Calculated properties

| compound | space group | system | functional | remark | result | observed |
|---|---|---|---|---|---|---|
| Ba2LaRuO6 | P-1 | - | MVS | not the ground state | computed largest spacing between adjacent energy levels near the Fermi level 1.036 eV; computed energy of the lowest unoccupied state relative to the highest occupied state 1.036 eV | - |
| C15 PuPt2 | - | - | PBEsol+SOC | - | D(E) averaged from about 0.4 eV below to about 0.4 eV above EF 1.917 states/eV per atom; largest on-site spin moment 4.704 μB; max. abs. orbital moment on a single atom 2.612 μB | - |
| magnesium hexafluorostannate | R-3, #148 | Bi_Sn center, 1/4 substitution | r2SCAN meta-GGA | - | total spin moment ms of the cell 1 μB | - |
| delafossite silver indium oxide | - | - | OFR2 | - | computed largest spacing between adjacent energy levels near the Fermi level 0.353 eV; computed energy of the lowest unoccupied state relative to the highest occupied state 0.353 eV | band gap 2.05 eV (3-layer polytype, powder, diffuse reflectance) |
| MgSc3Au2 | P4/mmm, #123 | - | r2SCAN meta-GGA | - | V/N 20.6 Å3/atom | - |
| VCo2Ga3 | P4/mmm, #123 | - | r2SCAN meta-GGA | - | a 2.787 Å; c-axis length 9.487 Å | - |
| InGaAsSb(110) surface | P4mm, #99 | 16.1 Å thick film | r2SCAN meta-GGA | - | E_surf 0.20 J/m^2 | - |
| NaGeBiTe3 | P3m1, #156 | Bi_i^{0} center, 24-atom host supercell | HSE06 hybrid DFT | - | computed largest spacing between adjacent energy levels near the Fermi level 0.410 eV; computed energy of the lowest unoccupied state relative to the highest occupied state 0.000 eV | - |